Crystal, Symmetry, Case, Functional, Remark, Result, experimental value
AgHg2InSe4, I-42m, "neutral H interstitial, 32-atom cell", DFT-HSE06, -, computed width of the largest electronic gap close to E_F 0.347 eV; computed energy separation between the highest filled and lowest empty states 0.000 eV, -
Ga₄Eu, I4/mmm, -, DFT-r2SCAN, -, atomic volume 20.2 A^3/atom, volume = 20.94 Å³/atom (diffraction)
Y2Ir4NiGa3, C222, "Zn substituting for Ga (4-fold site), 1 in 9", DFT-PBEsol, -, substitutional energy 0.74 eV, -
Al₃CuZr₃Ge₂, P6̄2m, "Ga replacing Ge (Ga_Ge), 1/6 substitution", r²SCAN+D3(BJ)-ATM, -, density of states within about 0.4 eV of the Fermi energy 0.336 states/eV per atom, -
CdRh2O4, Fd-3m, "neutral Rh vacancy, 28-atom cell", DFT (LDA), "doubtful: the moment doesn't fit the electron count, so bands are partly filled on this k-mesh", net μ_spin per cell 0.646 Bohr magnetons; largest on-site spin moment 0.106 Bohr magnetons, -
CoPt₃Fe₄, P1̄, -, DFT-PBEsol, -, density of states within about 0.4 eV of the Fermi energy 0.958 states/eV per atom; spin polarization ratio near the Fermi energy -26.17 %; largest on-site spin moment 2.845 Bohr magnetons, -
NbTaY₂O₈, P1, "N replacing O (N_O) (site 3 of 8), 1/24 substitution", DD-PBE0, -, computed energy separation between the highest filled and lowest empty states 3.238 eV; net μ_spin per cell 1 Bohr magnetons; largest on-site spin moment 0.664 Bohr magnetons, -
AgYS₂, P3m1, -, DFT-r2SCAN, -, hole eff. mass (directional harmonic avg.) 0.995 m₀, -
Al₂PAs, Pca2₁, -, SCAN, -, computed energy band gap 1.06 eV, -
Ga₂ZnCo₃, P4/mmm, "Al replacing Co (Al_Co) (next to 8 Ga), 1/12 substitution", DFT-PBEsol, "doubtful: the average over energy may be far from the value at the Fermi level itself, and can even change the other way", density of states within about 0.4 eV of the Fermi energy 0.595 states/eV per atom, -
zircon-type ScVO4, I41/amd, "(110) surface, 7.2 Å film", BLYP, -, ionisation energy 7.27 eV, -
AlNi₈RhLa₂, Cmmm, "neutral La-site vacancy (V_La), 36-atom simulation cell, with respect to the elemental phases", DFT-PBEsol, -, ΔE_f 4.85 eV, -